## WMoS$_{2}$Se$_{2}$ (P3m1, trigonal)
PBE+D3(BJ) results
length of lattice vector a: 3.212 Å
c-axis length: 12.43 Å
crystallographic density D$_{x}$: 7.503 g/cm^3
nearest-neighbor distance averaged over all atoms: 2.448 Å
shortest Se–neighbor distance in the first coordination shell: 2.521 Å
maximum distance from Se to its first-shell neighbors: 2.529 Å

## lithium mercury phosphide LiHgP (F$\bar{4}$3m, cubic), +2% biaxial strain in the (111) plane
DFT-PBE results
length of lattice vector a: 6.220 Å
crystallographic density D$_{x}$: 6.587 g/cm^3
nearest-neighbor distance averaged over all atoms: 2.654 Å
shortest Hg–neighbor distance in the first coordination shell: 2.661 Å
maximum distance from Hg to its first-shell neighbors: 2.704 Å
lattice strain perpendicular to the (111) planes: -1.107 %

## Sb$_{4}$OSe$_{4}$Te (Cm, monoclinic), -1.5% biaxial strain in the (100) plane
PBE+D3(BJ) results
length of lattice vector a: 19.98 Å
lattice parameter b: 3.908 Å
c-axis length: 6.705 Å
crystallographic density D$_{x}$: 6.057 g/cm^3
nearest-neighbor distance averaged over all atoms: 2.633 Å
shortest Te–neighbor distance in the first coordination shell: 2.930 Å

## NbWSe$_{2}$Te$_{2}$ (P3m1, trigonal)
PBE+D3(BJ) results
length of lattice vector a: 3.426 Å
c-axis length: 26.62 Å
crystallographic density D$_{x}$: 8.471 g/cm^3
nearest-neighbor distance averaged over all atoms: 2.649 Å

## α-Cr
DFT-PBEsol results
length of lattice vector a: 2.817 Å
crystallographic density D$_{x}$: 7.728 g/cm^3
nearest-neighbor distance averaged over all atoms: 2.439 Å
lab value: a = 2.88 Å, density 7.19 g/cm³ (bcc, 293 K)

## TaMoS2Se2 (P-6m2), -1.5% biaxial strain in the (0001) plane
PBE+D3(BJ) results
length of lattice vector a: 3.235 Å
c-axis length: 12.40 Å
crystallographic density D$_{x}$: 7.371 g/cm^3
nearest-neighbor distance averaged over all atoms: 2.490 Å
shortest Mo–neighbor distance in the first coordination shell: 2.419 Å
maximum distance from Mo to its first-shell neighbors: 2.419 Å

## zirconium titanium silicide ZrTi$_{3}$Si$_{4}$ (Pmm2, orthorhombic)
DFT-PBEsol results
remark: doubtful
length of lattice vector a: 3.656 Å
lattice parameter b: 7.463 Å
c-axis length: 4.466 Å
nearest-neighbor distance averaged over all atoms: 2.601 Å

## NaMnGe$_{3}$O$_{8}$ (P$\bar{1}$, triclinic)
PBE+U results
length of lattice vector a: 7.389 Å
lattice parameter b: 7.605 Å
c-axis length: 8.079 Å

## α-BiB$_{3}$O$_{6}$, -1.6% uniaxial strain along [001]
DFT-PBEsol results
length of lattice vector a: 7.069 Å
c-axis length: 6.459 Å
crystallographic density D$_{x}$: 4.927 g/cm^3
nearest-neighbor distance averaged over all atoms: 1.451 Å
shortest Bi–neighbor distance in the first coordination shell: 2.132 Å
maximum distance from Bi to its first-shell neighbors: 2.595 Å
lab value: BiB3O6 (monoclinic, C2): a = 7.116, b = 4.993, c = 6.508 Å (crystal structure from earlier work, on the paper's own axes); unstrained BiB3O6 (C2): density 4.9 g/cm³

## epsilon-TiH2 (I4/mmm), -0.8% biaxial strain in the (001) plane
DFT (r2SCAN) results
length of lattice vector a: 3.174 Å
c-axis length: 4.221 Å
crystallographic density D$_{x}$: 3.896 g/cm^3
nearest-neighbor distance averaged over all atoms: 1.906 Å
shortest Ti–neighbor distance in the first coordination shell: 1.906 Å
maximum distance from Ti to its first-shell neighbors: 1.906 Å
lab value: unstrained TiH2 (I4/mmm): a = 3.193, c = 4.267 Å (diffraction); unstrained TiH2 (tetragonal, I4/mmm): density 3.9 g/cm³

## iridium platinum germanide IrPtGe$_{2}$ (Pmn2$_{1}$, orthorhombic), +0.8% biaxial strain in the (001) plane
DFT (r2SCAN) results
length of lattice vector a: 3.711 Å
lattice parameter b: 5.596 Å
c-axis length: 6.185 Å
crystallographic density D$_{x}$: 13.77 g/cm^3
nearest-neighbor distance averaged over all atoms: 2.476 Å
shortest Ir–neighbor distance in the first coordination shell: 2.489 Å

## iridium platinum nickel silicide Ir$_{2}$PtNiSi$_{4}$ (Pm, monoclinic), -2% biaxial strain in the (001) plane
DFT-PBEsol results
length of lattice vector a: 5.211 Å
lattice parameter b: 3.422 Å
c-axis length: 6.096 Å
crystallographic density D$_{x}$: 11.47 g/cm^3
nearest-neighbor distance averaged over all atoms: 2.368 Å
shortest Si–neighbor distance in the first coordination shell: 2.335 Å

## Ag$_{2}$FBr (Amm2, orthorhombic), at 4 GPa
DFT-PBEsol results
length of lattice vector a: 3.875 Å
lattice parameter b: 3.705 Å
c-axis length: 9.502 Å
crystallographic density D$_{x}$: 7.658 g/cm^3
nearest-neighbor distance averaged over all atoms: 2.463 Å
shortest F–neighbor distance in the first coordination shell: 2.305 Å

## gadolinium gold silicide GdAuSi$_{2}$ (Immm, orthorhombic)
PBE+U results
length of lattice vector a: 4.358 Å
lattice parameter b: 8.509 Å
c-axis length: 16.77 Å

## GeSi$_{9}$C$_{4}$ (Cm, monoclinic), +1% biaxial strain in the (100) plane
DFT (r2SCAN) results
length of lattice vector a: 14.98 Å
lattice parameter b: 3.427 Å
c-axis length: 8.541 Å
crystallographic density D$_{x}$: 3.072 g/cm^3
nearest-neighbor distance averaged over all atoms: 1.970 Å
shortest C–neighbor distance in the first coordination shell: 1.906 Å

## barium yttrium manganese oxide BaY$_{2}$MnO$_{5}$ (Immm, orthorhombic), -1.6% uniaxial strain along [100]
DFT-PBEsol results
length of lattice vector a: 3.697 Å
lattice parameter b: 5.749 Å
c-axis length: 11.48 Å
crystallographic density D$_{x}$: 6.125 g/cm^3
nearest-neighbor distance averaged over all atoms: 2.206 Å
shortest Y–neighbor distance in the first coordination shell: 2.227 Å